* La₂Br₂Cl (C2/m): r²SCAN+rVV10 ΔHf -1.97 eV/atom
* niobium vanadium oxide (NbVO₄) (I4₁md): r²SCAN+U crystallographic density Dx 5.19 g/cm^3
* PbO₂H₂ (Pna2₁): r²SCAN+rVV10 crystallographic density Dx 6.58 g/cm^3, energy above the convex hull of competing phases 30 meV/atom, E_coh 3.82 eV/atom [experiment: PbO2H2 (phase not stated): density 5.69 g/cm³]
* La5Fe2O12 (C2): r²SCAN+U largest atomic magnetic moment 3.29 Bohr magnetons, net magnetization 0.29 T, magnetic energy difference ΔE = E_other − EFM (lowest-energy other order) 1 meV per magnetic atom
* lithium ruthenium zinc phosphide (LiRu₄ZnP₄) (I4mm): DFT (r2SCAN) computed energy band gap 0.00 eV
* Re₂HfBC (Cmcm): DFT (PBE) ΔHf -0.32 eV/atom
* Ti-Ru-Os-Be compound Ti₃Ru₂Os₃Be₂ (R-3m): DFT (r2SCAN) volume 13.2 Å3/atom
* Mg-Pd-Sn compound MgPdSn (Pnma): DFT (PBE) volume 20.1 Å3/atom
* lithium manganese arsenide (Li₇Mn₅As₆) (C222): DFT (r2SCAN) energy above the convex hull of competing phases 30 meV/atom, total density of states (TDOS) at EF 0.21 per eV per atom
* manganese vanadium sulfide (MnV₂S₄) (Fdd2): r²SCAN+rVV10 volume 16.9 Å3/atom
* Au₂RbBr₅Cl₂ (C2/c): r²SCAN+rVV10 ΔHf -0.64 eV/atom
* La-Ir-Pt compound La₂IrPt (P-3m1): DFT (r2SCAN) ΔE for La(s) release 0.92 eV per La atom
* potassium lanthanum chloride (KLa₂Cl₅) (I4/mcm): DFT (r2SCAN) ΔHf -2.37 eV/atom
* lithium lanthanum oxide (LiLaO₂) (Cmcm): DFT (r2SCAN) ΔHf -2.94 eV/atom
* calcite-type FeBO₃ (R-3c): hybrid DFT (HSE06) computed minimum direct band gap 3.72 eV
* potassium silver phosphide (K₂AgP) (Cmcm): a fit to the RPA's screening (on r²SCAN's bands) screening parameter μ 1.16 Å⁻¹
* Mn-Mo-Ga compound Mn₂MoGa (I4/mmm): DFT (r2SCAN) computed energy band gap 0.00 eV
* lithium mercury sulfide (Li₈Hg₃S₇) (C2/m): DFT (r2SCAN) volume 19.1 Å3/atom
* rubidium iron oxide (RbFeO₂) (I-42d): r²SCAN+U ΔHf -1.78 eV/atom
* GdFeO3-type VYO₃: DFT (r2SCAN) volume 11.2 Å3/atom [experiment: volume 11.14 Å³/atom (diffraction)]
* PaRuSb (F-43m): hybrid DFT (HSE06) computed minimum direct band gap 1.05 eV
* CsPb2InSe6 (P1): HSEsol volume 32.6 Å3/atom
* Y-Pt-Al compound Y₃Pt₄Al₄ (Immm): DFT (PBE) computed energy band gap 0.00 eV
* Mg-Pb compound MgPb₅ (I4/mcm): DFT (r2SCAN) crystallographic density Dx 9.55 g/cm^3, energy above the convex hull of competing phases 60 meV/atom, E_coh 2.62 eV/atom, total density of states (TDOS) at EF 0.43 per eV per atom
* V (Pm-3n), no spin: DFT (PBE) ΔHf 0.05 eV/atom
* NiCrO₅P (C2/c), transition: Curie: r²SCAN+U fit to orders mean-field Curie temperature from energy mapping 73 K, Weiss temperature θ from a fit to spin-configuration energies -46 K, width of the magnon spectrum from mapping the energies of magnetic orders onto a spin model 18 meV, spin-wave stiffness D from energy mapping 63 meV Å²
* Lu-Y-Fe-Co compound LuYFe₃Co (R3m): DFT (r2SCAN) crystallographic density Dx 8.51 g/cm^3, energy above the convex hull of competing phases 25 meV/atom, E_coh 4.63 eV/atom, total density of states (TDOS) at EF 0.27 per eV per atom
* radium platinum fluoride (RaPtF₆) (R-3): r²SCAN+rVV10 magnetization M 0.00 μB/atom
* K2NiFeO4 (I-4), start: HSE06: G0W0@HSE06 bandgap from single-shot GW on top of HSE06 3.86 eV, G0W0/HSE06 lowest spin-allowed direct bandgap 3.92 eV, spin splitting of the conduction band edge (HSE06+G0W0) 1.17 eV, VBM spin splitting (G0W0, HSE06 starting point) 0.53 eV
* scheelite-type CaMoO4 (I41/a): DFT (r2SCAN) clamped-ion permittivity ε∞ computed with the r2SCAN functional 3.75
* Sb3AsS6 (Pmc21): r²SCAN+D4 volume 24.2 Å3/atom
* sodium gold sulfide (Na₃AuS₂) (R-3c): DFT (PBE) crystallographic density Dx 3.80 g/cm^3, energy above the convex hull of competing phases -29 meV/atom, E_coh 2.99 eV/atom